Crystal & Symmetry & experiment & Functional & Result \\
\hline
Cs2PdP2 & Cmcm & - & r2SCAN, of the electrons alone, at long wavelengths & refractive index anisotropy (Δn) 0.781; refractive index 2.584 \\
ZnSc2S4 & Fd-3m & band gap = 2.1 eV (powder, 300 K, optical) & an optimally tuned hybrid with spin-orbit coupling & theoretical band gap 1.97 eV \\
Bi2 Pt1 & Fm$\bar{3}$m & - & r2SCAN+rVV10 & formation energy from the elements -0.20 eV atom⁻¹ \\
Br1 K1 & Pm$\bar{3}$m & Br1 K1 (Fm-3m): formation enthalpy = -393.9 kJ/mol (compiled standard enthalpy) & DFT-r2SCAN & formation energy from the elements -1.94 eV atom⁻¹ \\
Li7 Si2 & P6/mmm & Li7 Si2 (Pbam): density = 1.292 g/cm³ & DFT-r2SCAN & crystallographic density D$_{x}$ 1.31 g cm⁻³; cohesive energy 2.48 eV atom⁻¹; density of states at the Fermi level 0.191 per eV per atom \\
CsAlTe2 & I4/mcm & - & DFT-HSE06 & theoretical band gap 2.67 eV \\
Al1 Ta1 Te1 & P4/nmm & - & DFT-PBEsol & theoretical band gap 0.00 eV \\
Ag2 I1 Sr2 & R$\bar{3}$m & - & r2SCAN+rVV10 & formation energy from the elements -0.75 eV atom⁻¹ \\
AlGeF5 & P21 & - & DFT-HSE06 & theoretical lowest direct bandgap 6.31 eV \\
Li2Si5O11 & P21/c & - & r2SCAN+rVV10 & net magnetic moment μ 0.00 Bohr magnetons per atom \\
ZrTa4H5 & Cccm & - & DFT-r2SCAN & net magnetic moment μ 0.00 Bohr magnetons per atom \\
ScNi2Cu2 & I4/mmm & - & DFT-r2SCAN & net magnetic moment μ 0.00 Bohr magnetons per atom \\